cubic cesium lead trifluoride, (001) plane strained biaxially by -0.75% by GGA-PBE -> volume 23 Å3/atom [experiment: unstrained CsPbF3 (Pm-3m): volume 21.77 Å³/atom (diffraction)]
ordered Zr0.2Ti0.8N in Immm, #71 by GGA-PBEsol -> volume 10 Å3/atom
ordered Mg0.25Zn0.75O in I-42m, #121, (100) plane strained biaxially by -3% by GGA-PBE -> elastic strain energy 7.619 meV/atom, direction-averaged in-plane stress σip (positive for tension) -3.446 GPa
ordered MgS0.5Se0.5 in P4/mmm, #123 by GGA-PBEsol -> electron band mass 0.31 m_0
TiMoS4 in P-6m2, #187 by DFT-LDA (remark: doubtful) -> D(E) averaged from about 0.2 eV below to about 0.2 eV above EF 0.222 states/eV per atom
GdAuSb2 in P4/nmm, #129 by GGA-PBEsol -> magnetic moment per atom 1.7 μB per atom
Sn2GeN4 in P21/m by r²SCAN -> volume 15 Å3/atom
ordered Mg0.5Zn0.5O in P-4m2, #115, under an applied pressure of 10 GPa by GW (G₀W₀@PBEsol) -> calculated minimum vertical band gap 4.044 eV [experiment: Mg0.5Zn0.5O (alloy, P63mc): band gap 4.5 eV (film)]
Ba5Si3 in I4/mcm, #140 by MS2 -> D(E) averaged from about 0.4 eV below to about 0.4 eV above EF 0.539 states/eV per atom
hafnium monocarbide in P63/mmc, #194 by GGA-PBEsol (remark: doubtful: it includes the strain energy of another functional's geometry) -> formation energy per atom -0.7 eV per atom [experiment: HfC (Fm-3m): formation enthalpy -52.3 kcal/mol (298 K)]
indium digermanate in Fd-3m, #227, (001) plane strained biaxially by +1% by r²SCAN -> elastic strain energy 2.683 meV/atom, direction-averaged in-plane stress σip (positive for tension) 4.479 GPa
ZrS2, sheet, -1.5% biaxial strain in its plane by HSE06@PBE -> valence band maximum below the vacuum level 7.5 eV
WIrO6 in P4/mmm, #123, [001] axis strained uniaxially by +2.4% by AM05 (remark: doubtful: the pseudopotential, basis or grid may have caused an error) -> D(E) averaged from about 0.2 eV below to about 0.2 eV above EF 0.662 states/eV per atom
HfNbO4 in P21212, #18, using the HfTiO4 cell parameters by r²SCAN -> D(E) averaged from about 0.4 eV below to about 0.4 eV above EF 0.488 states/eV per atom
Bi2FeAlO6 in I4/m, #87 by DFT-LDA -> formation energy per atom -2.0 eV per atom
Hg2MgZnS4 in P3m1, #156, P3m1 configuration, 10% heteroatomic pairs by PET-MAD-S 1.6+D3(BJ) (machine-learned potential) -> energy measured from that of the P3m1 ordering with an unlike-pair fraction of 40% -0.961 meV/atom
TaW2Mo2C5 in P-6m2, #187 by r²SCAN -> density 12.56 g/cm^3, mean nearest-neighbour distance 2.194 Å, lattice parameter a 2.934 Å, c-axis lattice parameter 28.39 Å
AgCuGa2O4 in P-6m2, #187 by GGA-PBEsol (remark: doubtful) -> reciprocal of the direction-averaged inverse hole effective mass 4.792 m_0
RbCoGaF6 in Imma, #74 by PBE+U -> lattice parameter a 7.321 Å, unit cell dimension b 7.453 Å, c-axis lattice parameter 10.37 Å
ScAlGa2N4 in Pm by PET-OMat-S (machine-learned potential) -> modulus of rigidity (Hill average) 79.88 GPa, isotropic Young's modulus in the Voigt–Reuss–Hill (VRH) scheme 205.7 GPa, Hill-averaged Poisson ratio 0.288, isotropic aggregate VP 7.665 km/s, transverse sound velocity vt of the polycrystalline aggregate 4.185 km/s, Debye temperature derived from elastic moduli 604.1 K
Li7TaO6 in R3, #146, +4.5% strain along [0001], no Poisson relaxation by DFT-LDA -> mean nearest-neighbour distance 1.907 Å, shortest Li nearest-neighbour distance 1.848 Å, longest Li bond length in the first coordination shell 2.072 Å
Pb3Ge in C2/m, #12, using the Sn3Ge cell parameters by GGA-PBEsol -> D(E) averaged from about 0.2 eV below to about 0.2 eV above EF 0.531 states/eV per atom
ordered Sn0.5Si0.5O2 in P63, #173 by GGA-PBE -> electron band mass 0.59 m_0
Cd6S3Se2Te in P4/mmm, #123 by CHGNet 0.3.0 (machine-learned potential) -> volume 24 Å3/atom
SrCaCu2Sb2 in P-3m1, #164, [0001] axis strained uniaxially by +1% by GGA-PBE -> lattice parameter a 4.505 Å, c-axis lattice parameter 8.643 Å, density 5.447 g/cm^3, mean nearest-neighbour distance 2.855 Å, shortest Ca nearest-neighbour distance 3.278 Å, longest Ca bond length in the first coordination shell 3.321 Å
ordered Sn0.375Ge0.625 in Pm, #6 by GFN1-xTB (tight binding) -> volume 27 Å3/atom
Pb3ZrTi2O9 in P4mm by SevenNet-l3i5 (machine-learned potential) -> volume 15 Å3/atom
potassium fluoride in Fm-3m, #225, [001] axis strained uniaxially by +2% by GGA-PBEsol -> static k value 6 [experiment: unstrained KF (NaCl type, Fm-3m): static permittivity 5.5 (infrared reflectivity oscillator fit)]
niobium monophosphide in I41md, #109 by GGA-PBEsol -> formation energy per atom -1.1 eV per atom
InBPSb in R3m, #160 by GGA-PBEsol (remark: doubtful) -> one-third of the trace of the high-frequency dielectric tensor 13.71, direction-averaged n(0) 3.703
Al2PAs in P-4m2, -2.4% biaxial strain in the (001) plane by optB86b-vdW -> elastic strain energy 9.934 meV/atom, direction-averaged in-plane stress σip (positive for tension) -3.055 GPa
ordered Sn0.375Si0.625 in P-43m, #215, [111] axis strained uniaxially by -2.4% by GFN1-xTB (tight binding) -> lowest ω_opt(Γ) (< 0 if imaginary) 20.13 cm^-1